First-principles data

crystal  space group  case  observed  functional  remark  result
Fe2BP3O12  P63/m, hexagonal  -  a = 8.035, c = 7.416 Å (293 K, diffraction)  r2SCAN+rVV10  -  unit-cell parameter a 7.978 Å; unit-cell parameter c 7.403 Å
cubic BZO  -  -  a = 4.181 Å (cubic perovskite)  RPBE  -  unit-cell parameter a 4.261 Å
NaSc(SeO3)2  Pnma, orthorhombic  -  optical gap = 5.5 eV (298 K, UV-vis diffuse reflectance)  DFT-PBEsol  -  computed bandgap energy 3.81 eV
delta-vanadium mononitride  -  -  volume = 8.79 Å³/atom (diffraction)  PET-OMat (a learned potential that was trained on PBE), at its own relaxed structure and not DFT's  -  V/N 8.8 Å3/atom
trirutile cobalt antimonate  -  -  -  vdW-DF3-opt2  in its own antiferromagnetic order  magnetic moment per atom 0.00 μ_B/atom
phase II cesium nitrate  -  -  -  rVV10  -  computed bandgap energy 3.29 eV
GdRh2  Fd-3m, cubic  -  saturation moment per atom = 2.27 μB (cubic Laves)  r2SCAN+D4  -  magnetic moment per atom 2.34 μ_B/atom
Heusler Fe2VSn  -  -  a = 5.959 Å (diffraction)  rev-vdW-DF2  -  unit-cell parameter a 5.970 Å
Bi6Cu3S10I  Pnma, orthorhombic  -  -  DFT-HSE06  -  formation enthalpy -0.36 eV/atom
EuF3  Pnma  -  -  optB86b-vdW  -  spin magnetic moment μ_S on the europium atom 5.94 μ_B
Re2P  Pnma  -  -  r2SCAN+D3  -  G (polycrystalline average) 203 GPa; isotropic Young's modulus 505 GPa; aggregate Poisson's ratio 0.242; C11 693 GPa; C12 220 GPa; C13 209 GPa
Ba2YGaTe5  Cmc21  -  a = 4.441, b = 20.035, c = 14.053 Å (153 K, diffraction, on the paper's own axes)  optB86b-vdW  -  unit-cell parameter a 4.478 Å; length of lattice vector b 20.118 Å; unit-cell parameter c 13.976 Å
alpha-calcium hydride  -  -  volume = 11.98 Å³/atom (diffraction)  PBE0  -  V/N 11.8 Å3/atom
Cs3Sb2Br9 (cesium antimony bromide)  P-3m1, trigonal  r2SCAN+rVV10 optimized structure  band gap = 2.36 eV (trigonal)  G0W0 from r2SCAN  -  computed bandgap energy 3.18 eV
gray arsenic  -  -  C33 = 58.7 GPa (trigonal, single crystal, 298 K), C44 = 22.5 GPa (trigonal, single crystal, 298 K), C66 = 50 GPa (single crystal, ultrasonic pulse echo)  vdW-DF2  it relaxed far from the starting structure  C33 11.3 GPa; C44 5.8 GPa; C66 29.8 GPa
NiSO4 (nickel sulphate)  Cmcm, orthorhombic  -  volume = 10.68 Å³/atom (diffraction)  r2SCANh  -  V/N 10.6 Å3/atom
LiBH4  Pnma  -  -  HSEsol  -  V/N 8.3 Å3/atom
Li2B4O7  I41cd  -  C11 = 135 GPa (tetragonal (4mm), single crystal), C12 = 8.9 GPa (single crystal, 298 K, plate resonance), C13 = 33.5 GPa (tetragonal (4mm), single crystal)  AM05  -  G (polycrystalline average) 41.3 GPa; isotropic Young's modulus 90.6 GPa; aggregate Poisson's ratio 0.0986; C11 119 GPa; C12 5.8 GPa; C13 22.3 GPa
CsH2PO4  P21/m  -  -  r2SCAN+rVV10  -  computed bandgap energy 6.04 eV
CsInCl3  I4/m, tetragonal  -  optical gap = 3.0 eV (charge-ordered distorted double perovskite, 300 K, optical absorbance)  DFT-PBE  it relaxed far from the starting structure  computed bandgap energy 1.87 eV
terbium iron garnet (Tb3Fe5O12)  -  -  -  revPBE  -  C33 222 GPa; C44 65.1 GPa; C66 65.1 GPa
Ti2AlC MAX phase  P63/mmc, hexagonal  -  -  vdW-DF2  -  V/N 14.5 Å3/atom
Be (beryllium)  P63/mmc, hexagonal  -  -  DFT-r2SCAN  without LO-TO splitting  maximum zone-center phonon frequency (no LO-TO splitting) 710 cm^-1
B2 RuAl  Pm-3m  -  bulk modulus = 208 GPa (polycrystal, experimental column of Table 8)  r2SCAN, Reuss's bound at 300 K  -  bulk modulus K 213 GPa
B2 HfCo  Pm-3m, cubic  -  volume = 15.84 Å³/atom (diffraction)  AM05  -  V/N 15.0 Å3/atom
A15 V3Sn  Pm-3n, cubic  -  -  PBE+D3  -  magnetic moment per atom 0.00 μ_B/atom
CrB-type niobium monoboride  -  -  -  rVV10  -  formation enthalpy -0.73 eV/atom
weissbergite (thallium antimony sulfide)  P-1, triclinic  -  volume = 26.66 Å³/atom (diffraction)  optB86b-vdW  -  V/N 26.8 Å3/atom
3C-aluminum nitride  -  -  zone-centre LO phonon = 897 cm⁻¹ (zincblende)  RPBE  -  highest zone-centre mode frequency (LO/TO splitting included) 855 cm^-1; zone-centre longitudinal optic mode frequency 855 cm^-1
C15 ZrCr2  Fd-3m, cubic  -  -  BLYP  -  spin magnetic moment μ_S on the chromium atom 0.00 μ_B
BaHgSe2  Pmc21  -  volume = 30.76 Å³/atom (153 K, diffraction)  revTPSS  -  V/N 31.4 Å3/atom
cubic BaSnO3  Pm-3m  on the r2SCAN structure  smallest direct gap = 3.1 eV (cubic perovskite, single crystal, optical transmission)  HSE06 with spin-orbit coupling  -  computed smallest valence-to-conduction band separation at the same k-point 2.89 eV